Compound & Symmetry & System & observed & Theory & Remark & Result \\
\hline
Ti₃CuAl₂ & P2/m & +2% biaxial strain in the (001) plane & - & EAM (force field) & - & energy relative to the unstrained cell 6.484 meV/atom; mean in-plane stress, positive in tension 2.951 GPa \\
Zr₂GaBi & Amm2 & - & - & PET-MAD-S 1.6 (machine-learned potential) & - & volume 22.1 Å³/atom \\
CuPt-ordered In₀.₅Al₀.₅P & R3m & - & - & GGA-PBEsol & - & volume 22.8 Å³/atom \\
Cu3Au-type Cu₃Pt & - & - & - & GGA-PBEsol & - & lowest optical phonon at the zone centre (negative if imaginary) 143.7 cm⁻¹ \\
ordered SrZr₀.₅Hf₀.₅O₃ & Pmm2 & on the lattice of Sr2ZrTiO6 & - & vdW-DF-C09 & - & calculated band gap 3.69 eV \\
InSc₃O₆ & Pm & at 8 GPa & - & r²SCAN & doubtful & hole mass (harmonic mean over directions) 1.430 m_e \\
wurtzite CdSe & P6₃mc & +0.8% biaxial strain in the (0001) plane & - & PET-MAD-S 1.6 (machine-learned potential) & without LO-TO splitting & highest zone-center phonon frequency 182 cm-1 \\
alpha-GaPO4 & P3121 & +2.4% biaxial strain in the (0001) plane & unstrained GaPO4 (P3121): band gap = 7.1 eV & LDA & - & calculated band gap 4.62 eV \\
Co2AlSi2 & P-3m1 & - & - & GGA-PBE & doubtful: it includes the strain energy of another functional's geometry & formation energy -0.44 eV/atom \\
Al₂Cu & P3̄m1 & - & - & EAM (force field) & doubtful: it relaxed to a cell whose proportions differ from the given one's by over 8% & lowest optical phonon at the zone centre (negative if imaginary) 104.0 cm⁻¹ \\
VCo₃N & Pm3̄m & - & - & GGA-PBE & - & formation energy 0.03 eV/atom \\
Ti3SiGe4 & P3m1 & - & - & r²SCAN & doubtful: the gap is so narrow that the bands may be inverted & mean electron effective mass 3.07 m_e \\
Pt2SnSi & Pmn21 & +2% biaxial strain in the (001) plane & - & PET-OMAD-S (machine-learned potential) & - & volume 17.2 Å³/atom \\
ordered Sn₀.₅Ge₀.₅S₀.₅Se₀.₅ & P2₁/m & -1.5% biaxial strain in the (001) plane, other dimensions held & - & rev-vdW-DF2 & - & mean distance to the nearest neighbour 2.556 Å; shortest distance from Ge to its first shell of neighbours 2.455 Å; longest distance from Ge to its first shell of neighbours 2.628 Å \\
ordered In₀.₅Ga₀.₂₅Al₀.₂₅Sb & P4̄m2 & +2.4% biaxial strain in the (001) plane & - & GGA-PBEsol & - & lattice constant a 4.584 Å; lattice constant c 12.33 Å; density 5.213 g/cm³; mean distance to the nearest neighbour 2.734 Å; shortest distance from In to its first shell of neighbours 2.819 Å; longest distance from In to its first shell of neighbours 2.823 Å \\
SiC & P6̄m2 & - & - & GGA-PBE & - & density of states within about 0.2 eV of the Fermi level 0.281 states/eV per atom; mean Fermi velocity 10.80 10⁵ m/s; energy relative to the R3m structure 1307 meV/atom \\
CrCoAs & P4/nmm & +3% biaxial strain in the (001) plane & - & GGA-PBEsol & - & density of states within about 0.2 eV of the Fermi level 1.052 states/eV per atom; spin polarisation near the Fermi level 63.65 %; largest spin moment on one atom 2.151 μB \\
CoPd & R3̄m & on the lattice of CoCu & unstrained CoPd (Fm-3m): saturation moment per atom = 1.16 μB (extrapolated to 0 K and infinite field, magnetic induction) & rSCAN & - & net magnetic moment 1.07 μB/atom \\
Y2CdP2Br2 & R3m & -0.75% biaxial strain in the (0001) plane & - & r²SCAN & - & lattice constant a 8.184 Å; lattice constant c 21.13 Å; density 4.162 g/cm³; mean distance to the nearest neighbour 2.658 Å; shortest distance from P to its first shell of neighbours 2.402 Å; longest distance from P to its first shell of neighbours 2.688 Å \\
gamma-Si₃N₄ & - & -1.6% biaxial strain in the (110) plane & unstrained Si3N4 (P63/m): volume = 10.39 Å³/atom (150 K, diffraction) & PET-OMAD-S (machine-learned potential) & - & volume 8.1 Å³/atom \\
ordered In₁.₅Al₁.₅NAs₂ & P3m1 & at 1 GPa & - & PET-OMat-S (machine-learned potential) & - & volume 21.3 Å³/atom \\
InSe & I4/mcm & - & InSe (γ, R3m): band gap = 1.26 eV (single crystal, 300 K, direct) & GGA-PBE & doubtful: the gap is so narrow that the bands may be crossed or inverted & calculated band gap 0.06 eV \\
Ni₄Au₅Sn₃ & P3m1 & - & - & SevenNet-0 (machine-learned potential) & doubtful: it relaxed to a cell whose proportions differ from the given one's by over 8%; without LO-TO splitting & highest zone-center phonon frequency 191 cm-1 \\
CHfSiO₆ & P1 & - & - & HSE06@PBE & - & calculated smallest direct gap 6.795 eV \\
ordered Sn₀.₅Si₀.₅O₂ & P2 & at 6 GPa & - & HSE06@PBE & - & calculated smallest direct gap 4.171 eV \\
YScAl₂O₆ & P3̄m1 & - & - & GGA-PBEsol & - & calculated smallest direct gap 4.176 eV \\
MgCrSi & C2 & - & - & GGA-PBEsol & - & density of states within about 0.2 eV of the Fermi level 0.661 states/eV per atom; spin polarisation near the Fermi level -21.78 %; largest spin moment on one atom 0.514 μB \\
Zn₃STe₂ & C222 & +2.4% biaxial strain in the (001) plane & - & GGA-PBE & - & mean electron effective mass 0.09 m_e \\
Ni & Fm3̄m & at 12 GPa & Ni (Fm-3m) at ambient pressure: volume = 10.94 Å³/atom (diffraction) & GGA-PBEsol & - & volume 9.9 Å³/atom \\
WNbSi4 & C2/m & - & - & GGA-PBE & - & density of states within about 0.2 eV of the Fermi level 0.256 states/eV per atom \\
AuCd3 & Pm-3m & -0.8% biaxial strain in the (001) plane & - & vdW-DF-cx & - & calculated band gap 0.00 eV \\
Mn₂FeCoNi₁₂ & Pmmm & - & - & GGA-PBEsol & - & net magnetic moment 1.16 μB/atom \\